DFT results

| Formula | Space group | System | Theory | Result | measured |
|---|---|---|---|---|---|
| rhombohedral BTO | - | - | at 0 K, r2SCAN | largest clamped Pockels coefficient r 26.95 pm/V; clamped n³r in the best direction 310.6 pm/V; largest clamped n³r over the permittivity along the field 11.30 pm/V | - |
| AlGa₅Mg₂Li₂ | No. 123 | wavelength: 300, thickness: 10 | PBEsol, for the best-conducting or the mean polarisation | energy of the lowest plasmon for the best-conducting or the mean polarisation 13.40 eV | - |
| WO₂Br₂ (tungsten dioxydibromide) | No. 42 | - | optB86b-vdW | energy of formation -1.49 eV per atom | WO2Br2 (phase not stated): formation enthalpy -170.3 kcal/mol, or -1.477 eV/atom (298 K) |
| PtLuB | No. 62 | - | GGA-PBE | volume 15.1 Å³ per atom | - |
| Na2AuP | Cmcm | - | r²SCAN | density 5.28 g/cm³ | - |
| InMgSc₂ | No. 225 | - | PBEsol, quasi-harmonic to first order | mean linear thermal expansion at 300 K by PBEsol 13.6 10⁻⁶/K; mean linear thermal expansion from 300 to 1000 K by PBEsol 14.4 10⁻⁶/K; mean Grüneisen parameter at 300 K by PBEsol 1.43; thermal pressure coefficient at 300 K by PBEsol 2.62 MPa/K | - |
| orthorhombic CaCl2 | Pnnm | - | r2SCAN+rVV10 | share of the heat-carrying phonons' scattering that is by four-phonon collisions at 300 K by the Boltzmann equation in r2SCAN 21 %; lattice thermal conductivity in its best direction at 300 K by the Boltzmann equation in r2SCAN 2.78 W/(m K) | - |
| Cu3Ta7O19 | P63/m | element: O | r2SCAN, with a core hole | mean O 1s binding energy with a core hole 529.86 eV; range of the O 1s binding energies over the sites 0.55 eV | - |
| Si7AsH7 | Pm | - | r2SCAN+rVV10 | mean electron mass 0.33 electron masses | - |
| ZnAl2As4 | C2/c | - | r²SCAN | volume 23.3 Å³ per atom | - |
| copper(I) bromide-IV | - | - | optB86b-vdW | volume 21.6 Å³ per atom | CuBr (F-43m): volume 23.09 Å³/atom (diffraction) |
| Ga₈AuCu | No. 65 | - | r²SCAN | net moment 0.00 μB per atom | - |